First-principles data

rhombohedral NaLaSe2 (No. 166) | DFT-PBEsol | calculated band gap: 2.1 eV
orthorhombic BiAlO3 (No. 54), (001) surface plane, thickness t = 19.6 Å | DFT (r2SCAN) | calculated band gap: 2.2 eV
cubic PtCu3Al4 (No. 229) | hybrid DFT (HSE06) | calculated band gap: 0.0 eV
Pt4Cu5 (I4/mmm) | r2SCAN+SOC | calculated band gap: 0.0 eV
tetragonal Sr2TiO3F2 (No. 129), (100) surface plane, thickness t = 9.4 Å | hybrid DFT (HSE06) | calculated band gap: 4.2 eV [measured: bulk Sr2TiO3F2 (P4/nmm): band gap = 3.36 eV (powder, 295 K, diffuse reflectance)]
tetragonal CuBO2 (No. 122), (110) surface plane, thickness t = 9.1 Å | HISS | calculated band gap: 4.2 eV
trigonal Sn2PtSe6 (No. 162) | rVV10 | calculated band gap: 0.4 eV
orthorhombic ZrIrAs (No. 44) | vdW-DF-cx | calculated band gap: 0.0 eV
hexagonal Mn6Ge2P (No. 189), (10-10) surface plane, thickness t = 21.9 Å | HSEsol | calculated band gap: 0.0 eV
orthorhombic AgCu9 (No. 65) | DFT (r2SCAN) | calculated band gap: 0.0 eV
trigonal MnPbTeO6 (No. 149), (11-20) surface plane, thickness t = 5.1 Å | hybrid DFT (HSE06) (remark: not the ground state) | calculated band gap: 2.7 eV
Al2Cu, (010) film, about 8 Å thick ({110} on the underlying cubic axes), with Ni for the outermost Cu | hybrid DFT (HSE06) | calculated band gap: 0.0 eV
triclinic ordered AgAl0.5Ga0.5S0.5Te1.5 (No. 1) | rSCAN | calculated band gap: 1.2 eV
trigonal KRhSe2 (No. 164) | evGW0@r2SCAN | calculated band gap: 1.6 eV
tetragonal Ga2AlNP2 (No. 119), (100) surface plane, thickness t = 7.3 Å | hybrid DFT (HSE06) | calculated band gap: 1.5 eV
tetragonal HfIrSb (No. 111) | HSE12s+SOC | calculated band gap: 0.0 eV
tetragonal MnGaGe (No. 139) | HSE12s | calculated band gap: 0.0 eV
cubic TaRhCuGa (No. 216), (110) surface plane, thickness t = 6.5 Å | DFT (r2SCAN) | calculated band gap: 0.0 eV
orthorhombic IrRh (No. 59), (110) surface plane, thickness t = 6.6 Å | DFT (LDA) | calculated band gap: 0.0 eV
tetragonal CaPtZnAl2 (No. 107), (100) surface plane, thickness t = 6.2 Å | DFT (LDA) | calculated band gap: 0.0 eV
orthorhombic Cd2GePbAs4 (No. 42) | AM05 | calculated band gap: 0.0 eV
Co3RhSb8 (P1) | DFT (r2SCAN) | calculated band gap: 0.0 eV
orthorhombic CrSeI (No. 59), freestanding sheet, 1-layer | hybrid DFT (HSE06) | calculated band gap: 1.0 eV
tetragonal AgSn5Sb4 (No. 139), (100) surface plane, thickness t = 9.0 Å | hybrid DFT (HSE06) | calculated band gap: 0.0 eV
cubic DyHg (No. 221) | hybrid DFT (HSE06) | calculated band gap: 0.0 eV
orthorhombic InGa2P2Sb (No. 44), (010) surface plane, thickness t = 8.2 Å | hybrid DFT (HSE06) | calculated band gap: 0.9 eV
CaPtH4, (001) film, about 10 Å thick (on the ordered crystal's own axes), with F for the outermost H | HSE12 | calculated band gap: 2.8 eV
trigonal Ni2Al2Se5 (No. 164) | hybrid DFT (HSE06) (remark: not the ground state; doubtful) | calculated band gap: 0.0 eV
hexagonal VRu3 (No. 194), (0001) surface plane, thickness t = 6.3 Å | HISS | calculated band gap: 0.0 eV
YInV2O8 (I-4m2), (100) surface, 10.5 Å film | DFT-PBEsol | calculated band gap: 2.5 eV
monoclinic ordered Sn0.2Ge0.8Te (No. 8), (010) surface plane, thickness t = 4.2 Å | HSE06@PBE | calculated band gap: 0.7 eV
Zr2PdSi2 (Immm), (100) surface, 5.7 Å film | hybrid DFT (HSE06) | calculated band gap: 0.0 eV